{"formula": "Mg3Zn2O5", "sg": "#139", "case": "at 10 GPa", "xc": "PBE+D3", "cell volume per atom [A^3/atom]": 9.1}
{"formula": "Cs2TiGe3O9", "sg": "#176", "case": "+0.75% biaxial strain in the (0001) plane", "xc": "PET-MAD-S 1.6 (machine-learned potential)", "cell volume per atom [A^3/atom]": 15.9, "lab value": "unstrained Cs2TiGe3O9 (P63/m): volume = 15.46 Å³/atom (diffraction)"}
{"formula": "ScInAlN3", "sg": "P21", "xc": "PBE", "ΔE relative to the Cc configuration [meV per atom]": 0.115}
{"formula": "HgCd2Zn2S5", "sg": "#160", "case": "+1% biaxial strain in the (0001) plane", "xc": "Stillinger-Weber (force field)", "cell volume per atom [A^3/atom]": 23.0}
{"formula": "RuCoSn2", "sg": "#191", "xc": "PBEsol", "crystallographic density D_x [g cm⁻³]": 9.153, "nearest-neighbor distance averaged over all atoms [Å]": 2.625, "cell parameter a [Å]": 5.408, "lattice constant c [Å]": 8.540, "average distance from the Ru site to its 10 nearest neighbors [Å]": 2.711}
{"formula": "Zn6S5Te", "sg": "#8", "case": "-2% uniaxial strain along [100]", "xc": "PBE", "cell parameter a [Å]": 20.05, "lattice constant b [Å]": 3.974, "lattice constant c [Å]": 6.803, "crystallographic density D_x [g cm⁻³]": 4.391, "nearest-neighbor distance averaged over all atoms [Å]": 2.368, "shortest Zn nearest-neighbour distance [Å]": 2.323}
{"formula": "mitrofanovite Pt3Te4", "xc": "rev-vdW-DF2", "remark": "doubtful", "formation energy [eV atom⁻¹]": -0.35}
{"formula": "TiSn3S4Se4", "sg": "#156", "xc": "SevenNet-0+D3(BJ) (machine-learned potential)", "cell volume per atom [A^3/atom]": 22.7}